Task: estimate the DFT-LDA result for Mg5O6Zn (space group C2/m).
Answer: calculated widest gap near the Fermi level 3.725 eV and calculated gap between filled and empty levels 3.725 eV

Task: estimate the DFT-LDA result for an I atom occupying a Cl lattice site (ICl) (2-fold site) in zirconium tetrachloride (ZrCl4) (space group P-1) (substitution level 1/24).
Answer: calculated widest gap near the Fermi level 2.684 eV and calculated gap between filled and empty levels 2.684 eV

Task: estimate the PBE+D3(BJ) result for Al substituting for Sn in ilmenite-type ZnSnO3 (space group R-3) (1 in 8).
Answer: calculated widest gap near the Fermi level 1.451 eV and calculated gap between filled and empty levels 0.000 eV
Measurements on undoped ZnSnO3 (R-3) find a band gap of 3.7 eV (powder, optical absorption).

Task: estimate the DFT-LDA result for the neutral Ge vacancy (VGe) in As2Ge2Te5 (space group P-3m1) (cell size N_atoms = 36).
Answer: calculated widest gap near the Fermi level 0.403 eV and calculated gap between filled and empty levels 0.000 eV

Q: What does DFT-LDA give for a B atom occupying a Si lattice site (BSi) in rutile-type silica (substitution level 1/8)?
A: The calculated widest gap near the Fermi level is 5.016 eV and the calculated gap between filled and empty levels is 0.000 eV.
In experiments on undoped SiO2 (P42/mnm), the optical gap is 8.75 eV (single crystal, 290 K, optical absorption threshold).

Q: What does WC give for the neutral S vacancy (VS) in hexagonal lanthanum oxysulfide (space group P-3m1) (cell size N_atoms = 30)?
A: The calculated widest gap near the Fermi level is 2.410 eV and the calculated gap between filled and empty levels is 0.225 eV.

Task: estimate the DFT-LDA result for a neutral I-on-Bi antisite (IBi) in demicheleite-(I) (bismuth sulfoiodide) (space group Pnma) (cell size N_atoms = 24).
Answer: calculated widest gap near the Fermi level 0.979 eV and calculated gap between filled and empty levels 0.979 eV
Experimentally, undoped BiSI (Pnma) has a band gap of 1.59 eV.

Q: What does r2SCANh give for Ni substituting for Cr in CuCrS2 (space group R3m) (1 in 7) (remark: doubtful: the moment doesn't fit the electron count, so bands are partly filled on this k-mesh)?
A: The calculated widest gap near the Fermi level is 1.016 eV, the calculated gap between filled and empty levels is 0.000 eV, the net spin moment of the cell is 19.5 μB and the largest spin moment on one atom is 3.097 μB.
In the lab, CuCrS2 (R3m) shows a band gap of 0.83 eV (nanostructure, UV-vis-NIR absorption).

Task: estimate the r2SCAN+D3(BJ)-ATM result for AlB4GaN6 (space group Cm).
Answer: calculated widest gap near the Fermi level 4.935 eV and calculated gap between filled and empty levels 4.935 eV

Task: estimate the HSE06 hybrid DFT result for an As atom occupying a Se lattice site (AsSe) in a sheet of SSeSn (14.3% As doping) (remark: doubtful: the k-mesh, or the interpolation on it, may be too coarse).
Answer: calculated widest gap near the Fermi level 1.162 eV, net spin moment of the cell 0.000 μB and largest spin moment on one atom 0.000 μB

Task: estimate the DFT (PBEsol) result for the neutral N vacancy (VN) (site 3 of 8) in GeN4Si2 (space group Pm) (cell size N_atoms = 28).
Answer: calculated widest gap near the Fermi level 1.210 eV and calculated gap between filled and empty levels 0.000 eV

Q: What does B3LYP give for Mg4SnSiO8 (space group F-43m)?
A: The calculated widest gap near the Fermi level is 5.421 eV and the calculated gap between filled and empty levels is 5.421 eV.

Task: estimate the r2SCAN+D3(BJ) result for a neutral Mg-on-Zn antisite (MgZn) in MgO2Zn (space group P3m1) (cell size N_atoms = 36).
Answer: calculated widest gap near the Fermi level 2.538 eV and calculated gap between filled and empty levels 2.538 eV
Experiment gives Mg0.5Zn0.5O (alloy) a band gap of 4.5 eV (film, metastable solid solution).

Q: What does DFT (PBEsol) give for zirconium(IV) nitride (Zr3N4) (space group I4_1/amd)?
A: The calculated widest gap near the Fermi level is 0.528 eV and the calculated gap between filled and empty levels is 0.528 eV.
In experiments on Zr3N4 (phase not stated), the band gap is 2.2 eV (approximate value).

Task: estimate the DFT (PBE) result for a neutral O vacancy (site 4 of 4) in HfTiO4 (space group P21) (24-atom cell).
Answer: calculated widest gap near the Fermi level 2.378 eV and calculated gap between filled and empty levels 0.067 eV
In experiments on HfTiO4 (orthorhombic, Pbcn), the optical gap is 3.42 eV (film, as deposited, indirect allowed transition, XPS Hf:Ti 0.48:0.52, optical absorption).

Task: estimate the LAK result for C substituting for N (site 2 of 4) in Ge2TiSiN4O2 (space group P1) (25% C) (remark: doubtful).
Answer: calculated widest gap near the Fermi level 1.699 eV

Q: What does HSEsol give for SnSi6Ge7 (space group R3)?
A: The calculated widest gap near the Fermi level is 1.102 eV and the calculated gap between filled and empty levels is 1.102 eV.

Q: What does HSE06 hybrid DFT give for CdHgSe2 (space group P3m1)?
A: The calculated widest gap near the Fermi level is 0.584 eV and the calculated gap between filled and empty levels is 0.584 eV.

Task: estimate the B3LYP result for Cd5S3Se2 (space group R3m).
Answer: calculated widest gap near the Fermi level 1.904 eV and calculated gap between filled and empty levels 1.904 eV

Task: estimate the HSE06 hybrid DFT result for the neutral P vacancy (VP) in zinc-blende aluminum phosphide (space group F-43m) (cell size N_atoms = 54).
Answer: calculated widest gap near the Fermi level 1.413 eV, calculated gap between filled and empty levels 0.000 eV, net spin moment of the cell 1 μB and largest spin moment on one atom 0.043 μB
As measured, undoped AlP (F-43m) has a band gap of 2.5 eV.

Q: What does PBE+D3(BJ) give for a N atom occupying a S lattice site (NS) in GaInSSe (space group P-6m2) (substitution level 1/8) (remark: doubtful: the moment doesn't fit the electron count, so bands are partly filled on this k-mesh)?
A: The calculated widest gap near the Fermi level is 0.369 eV and the calculated gap between filled and empty levels is 0.000 eV.

Q: What does r2SCAN meta-GGA give for Zn4TeSe3 (space group P-43m)?
A: The calculated widest gap near the Fermi level is 1.579 eV and the calculated gap between filled and empty levels is 1.579 eV.

Task: estimate the DFT (PBEsol) result for the neutral Zr vacancy (VZr) (4-fold site) in HfO8TiZr2 (space group I-4) (cell size N_atoms = 24).
Answer: calculated widest gap near the Fermi level 3.126 eV and calculated gap between filled and empty levels 3.126 eV

Q: What does r2SCAN meta-GGA give for a neutral Cd vacancy (next to 4 S) in Cd4S3Se (space group Pmm2) (32-atom cell) (remark: doubtful: the moment doesn't fit the electron count, so bands are partly filled on this k-mesh)?
A: The calculated widest gap near the Fermi level is 1.474 eV and the calculated gap between filled and empty levels is 0.000 eV.